Calculated properties

Q: What does HSE06 give for intermetallic Ag₅Sn [P6̄2m] (biaxially strained by -2% in the (0001) plane)?
A: The average volume per atom is 18 Å^3/atom.

Task: estimate the LDA result for Hf₃VN₄ (hafnium vanadium nitride) [P6̄m2].
Answer: average volume per atom 10 Å^3/atom

Task: estimate the r2SCAN result for ordered ZnSiAs₁.₅P₀.₅ [C2].
Answer: average volume per atom 21 Å^3/atom

Task: estimate the MS-B86bl result for intermetallic LaAg₄ [I4/mmm].
Answer: average volume per atom 22 Å^3/atom

Task: estimate the r2SCAN result for SiC₂As₄ [Pn3̄m].
Answer: average volume per atom 70 Å^3/atom

Task: estimate the PBEsol result for ordered Sr₀.₅Ca₀.₅GeSe₂ [P2/m] (biaxially strained by -1.2% in the (001) plane).
Answer: average volume per atom 24 Å^3/atom

Task: estimate the r2SCAN result for Li2AgSn [F-43m].
Answer: average volume per atom 18 Å^3/atom
Experimentally, it has a volume of 17.58 Å³/atom (diffraction).

Q: What does r2SCAN give for ordered In₀.₂Al₀.₈P₀.₄As₀.₆ [R3m]?
A: The average volume per atom is 23 Å^3/atom.

Task: estimate the r²SCAN+SOC result for Cd2ZnSe3 [P3m1].
Answer: average volume per atom 27 Å^3/atom

Task: estimate the PBEsol result for Au₄Si (gold silicide) [I4̄2m].
Answer: average volume per atom 18 Å^3/atom

Task: estimate the PBEsol result for CuHg2InSe4 [I-4] (+1% biaxial strain in the (001) plane).
Answer: average volume per atom 26 Å^3/atom

Q: What does r2SCAN give for ordered MgAl₁.₅In₁.₅ [C222]?
A: The average volume per atom is 21 Å^3/atom.

Q: What does SevenNet-l3i5 (machine-learned potential) give for Rb₂MgZn₂Se₄ (rubidium magnesium zinc selenide) [C2/m]?
A: The average volume per atom is 28 Å^3/atom.

Task: estimate the HSE06+D3(BJ) result for InSbSe₃ [Cm].
Answer: average volume per atom 25 Å^3/atom

Q: What does LDA give for Pb₅CdS₅Se [P3m1]?
A: The average volume per atom is 24 Å^3/atom.

Q: What does SevenNet-0 (machine-learned potential) give for YNi2In [P63/mmc]?
A: The average volume per atom is 18 Å^3/atom.

Q: What does PET-MAD-S 1.6 (machine-learned potential) give for Ga5P3Sb2 [R3m]?
A: The average volume per atom is 23 Å^3/atom.

Q: What does r2SCAN give for AgGaS2 [P3m1]?
A: The average volume per atom is 19 Å^3/atom.
As measured, AgGaS2 (I-42d) has a volume of 21.30 Å³/atom (diffraction).

Task: estimate the PBEsol result for RbAlS₂ (rubidium aluminum sulfide) [C2/c].
Answer: average volume per atom 28 Å^3/atom

Q: What does r2SCAN give for BeCuAgGeSe4 [I-4]?
A: The average volume per atom is 22 Å^3/atom.

Q: What does PBEsol give for PbO₂ (lead oxide) [Pnma]?
A: The average volume per atom is 13 Å^3/atom.
Experiment gives PbO2 (P42/mnm) a volume of 13.87 Å³/atom (diffraction).

Task: estimate the PBEsol result for Hf₂ZrNbN₄ (hafnium zirconium niobium nitride) [P3m1].
Answer: average volume per atom 11 Å^3/atom

Task: estimate the SevenNet-0 (machine-learned potential) result for post-aragonite SrCO₃.
Answer: average volume per atom 12 Å^3/atom
In experiments on SrCO3 (Pnma), the volume is 12.95 Å³/atom (diffraction).

Task: estimate the HSE06 result for Cu2CdSnS2Se2 [C2].
Answer: average volume per atom 23 Å^3/atom